Experiment gives As2In3P (alloy, F-43m) a band gap of 0.7 eV (0 K, transmission edge and photoluminescence). Calculations on As2In3P in #156 with HSEsol yield a calculated direct band gap of 0.599 eV.
Experimentally, Al0.5In0.5N (alloy, wurtzite, P63mc) has an optical gap of 2.56 eV (film, sputtered on sapphire, degenerate n-type 10^20-10^21 cm-3, Burstein-Moss shifted). With HSE06@PBE, we obtain for AlInN2 in #26 (ε_biax = +2.4% in the (001) plane) a calculated direct band gap of 2.230 eV.
Calculations on LaH2F in P6/mmm (+1.6% uniaxial strain along [11-20], other dimensions held) with r²SCAN yield a calculated direct band gap of 2.776 eV.
In experiments on unstrained CSi (cubic, F-43m), the smallest direct gap is 6.0 eV (300 K). Calculations on moissanite-6H (CSi) (ε_biax = -0.8% in the (0001) plane) with HSE yield a calculated direct band gap of 4.162 eV.
With HSE06@PBE, we obtain for rhombohedral GeI3Rb in #160 a calculated direct band gap of 1.237 eV.
With HSE06@PBE, we obtain for AgNaO in #139 (+2% axial strain along [001] at fixed cross-section) a calculated direct band gap of 2.492 eV.
With HSE, we obtain for AlSb2Tl in #115 a calculated direct band gap of 0.158 eV.
With HSE06@PBE, we obtain for Ge2N4Si in #9 (under biaxial strain of +2.4% in the (001) plane, other dimensions fixed) a calculated direct band gap of 3.571 eV.